DFT results

Al2CS (space group R3m), Cl substituting for S, 1 in 7 by hybrid DFT (HSE06) -> calculated max. energy gap near E_F 1.505 eV, calculated highest occupied to lowest unoccupied eigenvalue gap 0.000 eV
α-quartz SiO2 (space group P3221), nitrogen substitutional on oxygen (N(O)), with 16.7% nitrogen by HSE06@PBE -> calculated max. energy gap near E_F 3.764 eV, calculated highest occupied to lowest unoccupied eigenvalue gap 2.516 eV, total spin moment m_s of the cell 1 Bohr magnetons, largest atomic spin magnetic moment 0.285 Bohr magnetons [lab value: undoped SiO2 (quartz, P3121): band gap = 9.0 eV (approximate)]
Ba2 Hf1 O6 Pb1 (space group Fm-3m) by DFT-PBEsol -> calculated max. energy gap near E_F 2.345 eV, calculated highest occupied to lowest unoccupied eigenvalue gap 2.345 eV
Ba1 Ge2 Mg1 O8 Sr2 (space group P-3m1), phosphorus substitutional on oxygen (P(O)) (2-fold site), 1-in-16 replacement by DFT (LDA) -> calculated max. energy gap near E_F 2.014 eV, calculated highest occupied to lowest unoccupied eigenvalue gap 0.000 eV
Hg1 Mg1 Se4 Zn2 (space group Pmm2), sulfur substitutional on selenium (S(Se)) (next to 2 Hg and 2 Zn), 1-in-16 replacement by HSE06@PBE -> calculated max. energy gap near E_F 1.577 eV, calculated highest occupied to lowest unoccupied eigenvalue gap 1.577 eV
Ga4Se3S (space group P3m1), neutral Cu interstitial, 32-atom cell by PBE+D3(BJ) -> calculated max. energy gap near E_F 0.721 eV, calculated highest occupied to lowest unoccupied eigenvalue gap 0.000 eV
pyrochlore In2Ge2O7, neutral oxygen vacancy (V(O)) (4-fold site), 44-atom simulation cell by revPBE+D3(BJ) -> calculated max. energy gap near E_F 1.430 eV, calculated highest occupied to lowest unoccupied eigenvalue gap 1.430 eV [lab value: undoped In2Ge2O7 (C2/m): band gap = 4.43 eV]
RbKH2 (space group R-3m), neutral Rb vacancy, 28-atom cell by hybrid DFT (HSE06) -> calculated max. energy gap near E_F 3.888 eV, calculated highest occupied to lowest unoccupied eigenvalue gap 0.171 eV, total spin moment m_s of the cell 1 Bohr magnetons, largest atomic spin magnetic moment 0.051 Bohr magnetons
Mo1 Se2 Te2 W1 (space group P3m1), niobium substitutional on tungsten (Nb(W)), 1-in-4 replacement by DFT (LDA) -> calculated max. energy gap near E_F 0.266 eV, calculated highest occupied to lowest unoccupied eigenvalue gap 0.000 eV
ordered ZnS0.5Se0.5 (space group P3m1) by HSE06@PBE -> calculated max. energy gap near E_F 2.517 eV, calculated highest occupied to lowest unoccupied eigenvalue gap 2.517 eV
SnC (space group P63mc) by DFT-PBEsol -> calculated max. energy gap near E_F 0.872 eV, calculated highest occupied to lowest unoccupied eigenvalue gap 0.872 eV
ordered SrSe0.5S0.5 (space group P4/nmm) by DFT-PBEsol -> calculated max. energy gap near E_F 2.116 eV, calculated highest occupied to lowest unoccupied eigenvalue gap 2.116 eV
Cl2 Cs1 I1 (space group R-3m), neutral chlorine self-interstitial (Cl(i)), 32-atom simulation cell by DFT (LDA) -> calculated max. energy gap near E_F 0.680 eV, calculated highest occupied to lowest unoccupied eigenvalue gap 0.293 eV
Al2 In1 P3 (space group P3m1), neutral phosphorus vacancy (V(P)) (next to 3 Al and 1 In), 24-atom simulation cell by DFT-PBE (remark: doubtful) -> calculated max. energy gap near E_F 0.266 eV
ordered W0.5Mo0.5O3 (space group Pm) by DFT (r2SCAN) -> calculated max. energy gap near E_F 1.719 eV, calculated highest occupied to lowest unoccupied eigenvalue gap 1.719 eV
Ge3 Si2 Sn1 (space group I-4m2) by HSE06@PBE -> calculated max. energy gap near E_F 0.718 eV, calculated highest occupied to lowest unoccupied eigenvalue gap 0.718 eV
Al1 Ga1 O3 (space group Cm), neutral gallium-on-aluminum antisite (Ga(Al)) (6-fold site), 30-atom simulation cell by DFT (LDA) -> calculated max. energy gap near E_F 2.828 eV, calculated highest occupied to lowest unoccupied eigenvalue gap 2.828 eV [lab value: Al1 Ga1 O3 (alloy, R-3c): band gap = 6.45 eV (film, XPS energy-loss onset)]
N4 Pb1 Si2 (space group I-42d), indium substitutional on lead (In(Pb)), 1-in-4 replacement by LAK (remark: doubtful) -> calculated max. energy gap near E_F 1.391 eV
ordered Ga0.6Al0.4P (space group Cm), neutral gallium-on-aluminum antisite (Ga(Al)) (site 1 of 2), 30-atom simulation cell by HSE06@PBE (remark: doubtful) -> calculated max. energy gap near E_F 2.218 eV
Ca3 F8 Pb1 (space group Cmmm), chlorine substitutional on fluorine (Cl(F)) (next to 3 Ca, 6 F and 1 Pb), 1-in-16 replacement by HSE06@PBE -> calculated max. energy gap near E_F 6.206 eV, calculated highest occupied to lowest unoccupied eigenvalue gap 6.206 eV
ordered InSe0.5S0.5, antimony substitutional on selenium (Sb(Se)) in a sheet, 1-in-8 replacement by optB86b-vdW -> calculated max. energy gap near E_F 1.156 eV, calculated highest occupied to lowest unoccupied eigenvalue gap 0.167 eV
alpha-ZrNBr by r2SCAN+D3(BJ) -> calculated max. energy gap near E_F 2.218 eV, calculated highest occupied to lowest unoccupied eigenvalue gap 2.218 eV
Cd1 S1 Se1 Te2 Zn3 (space group Cm), neutral selenium-on-tellurium antisite (Se(Te)), 32-atom simulation cell by PBE0 -> calculated max. energy gap near E_F 2.187 eV, calculated highest occupied to lowest unoccupied eigenvalue gap 2.187 eV
sphalerite-type CdTe, chlorine substitutional on tellurium (Cl(Te)), 1-in-16 replacement by DFT-PBE -> calculated max. energy gap near E_F 0.559 eV, calculated highest occupied to lowest unoccupied eigenvalue gap 0.000 eV [lab value: undoped CdTe (β, F-43m): band gap = 1.44 eV (300 K)]